Calculated properties

Task: estimate the DFT-PBEsol result for the (100) surface plane of NiFe (C2/m) (film thickness 4.1 Å).
Answer: surface energy 2.33 J/m²

Task: estimate the DFT-PBE result for a neutral S vacancy in a sheet of WS2 (under +1.2% of biaxial strain in its plane, 36-atom cell).
Answer: IP 5.65 eV

Task: estimate the DFT-PBE result for a substitutional Te impurity at the P site (next to 3 Li and 6 Mg) in MgLiP (P-62m) (with 11.1% tellurium) (remark: doubtful).
Answer: cell spin magnetic moment 0.333 μ_B and largest local magnetic moment (spin contribution) 0.010 μ_B

Task: estimate the DFT-PBE result for the (11-20) surface plane of L11 NiCu (R-3m) (film thickness 7.5 Å).
Answer: average distance from each atom to its closest neighbor 2.433 angstrom, height difference between the highest and lowest nuclei in the film 6.241 angstrom and shortest interatomic distance d_min 2.375 angstrom

Q: What does DFT-PBEsol give for Mn substituting for Si (site 1 of 3) in Ge4Si3C (P3m1) (16.7% Mn)?
A: The a is 3.654 angstrom, the unit-cell parameter c is 12.92 angstrom, the doped-site bond distance d_avg, averaged over the 4 nearest neighbours is 2.454 angstrom and the per-atom volume change ΔV/V0 is -1.251 %.

Task: estimate the DFT-PBE result for a substitutional Ge impurity at the Al site (site 5 of 6) in Al6As4PSb (Cm) (on 1 of 12 sublattice sites).
Answer: calculated energy gap between occupied and unoccupied states 0.000 eV

Task: estimate the optB86b-vdW result for a sheet of orthorhombic GeS (Pnma) (3 layers).
Answer: electron affinity 3.64 eV
In experiments on GeS (Pnma), the electron affinity is 4.11 eV (photoemission ionisation energy minus band gap).

Q: What does DFT (LDA) give for ordered Mo0.5W0.5S2 (C2/m)?
A: The calculated direct band gap is 1.529 eV.
When Mo0.5W0.5S2 (alloy, P63/mmc) is measured, the smallest direct gap is 1.85 eV (photoluminescence).

Q: What does DFT-PBEsol give for Au2Pb (C2/m) (at a (110) biaxial strain of +2.4%)?
A: The a is 9.808 angstrom, the lattice parameter b is 5.759 angstrom and the unit-cell parameter c is 5.474 angstrom.

Task: estimate the LAK result for Li6Sb2Se3S3 (P1) (remark: doubtful).
Answer: electron effective mass m* 0.92 mₑ

Q: What does DFT (LDA) give for a substitutional Sn impurity at the Ga site (site 2 of 3) in ordered Ga1.5Al0.5O3 (R3) (on 1 of 12 sublattice sites) (remark: doubtful: it includes the strain energy of another functional's geometry)?
A: The substitution energy is 3.29 eV.

Task: estimate the DFT-PBE result for Bi2Sb2Se3Te3 (Cm).
Answer: calculated widest DOS gap near the Fermi level EF 0.254 eV and calculated energy gap between occupied and unoccupied states 0.254 eV